| Compound | Space group | Case | Theory | Remark | Volume [Å^3/atom] | expt. |
|---|---|---|---|---|---|---|
| SrCd2TeO6 | R-3 | - | DFT (PBEsol) | - | 14 | - |
| MgPbCdSnTe4 | P2/m | - | DFT (PBEsol) | - | 29 | - |
| ordered In0.25Al0.75Sb | I-42m | - | PET-OMat-S (machine-learned potential) | - | 32 | - |
| K2LiBi | Cmcm | - | HISS | - | 38 | - |
| Ca3MgO4 | Pmmm | - | MACE-MPA-0 (machine-learned potential) | - | 13 | - |
| Sr2Cd2SiGe | P4mm | - | DFT (PBEsol) | - | 25 | - |
| Cs2BeO2 | I4/mmm | - | HSEsol | - | 23 | - |
| BaCu2O2 | I41/amd | at 6 GPa | rigid-ion Morse (force field) | doubtful: it relaxed to a cell whose proportions differ from the given one's by over 8% | 15 | BaCu2O2 (I41/amd) at ambient pressure: volume 16.48 Å³/atom (diffraction) |
| Mg2AgGaS4 | I-42m | - | DFT (PBEsol) | - | 22 | - |
| MgLaAu2Zn2 | P-3m1 | - | PET-OMat-S (machine-learned potential) | - | 21 | - |
| Cs2SeN2 | R-3m | - | AM05 | - | 31 | - |
| rhombohedral BaTiO3 | - | - | r2SCAN+D3(BJ)-ATM | - | 13 | volume 12.84 Å³/atom (diffraction) |
| Zr2WTiSi4 | Pm | - | MACE-MPA-0 (machine-learned potential) | - | 16 | - |
| Sr2Ca2Zn2Bi3As | Cm | - | r2SCAN+D3(BJ)-ATM | - | 29 | - |
| In2GaAs2Sb | P3m1 | +0.8% uniaxial strain along [0001] | TM | doubtful: the cell isn't fully relaxed | 28 | - |
| Cd2Si2PAs3 | C2 | - | SG4 | - | 23 | - |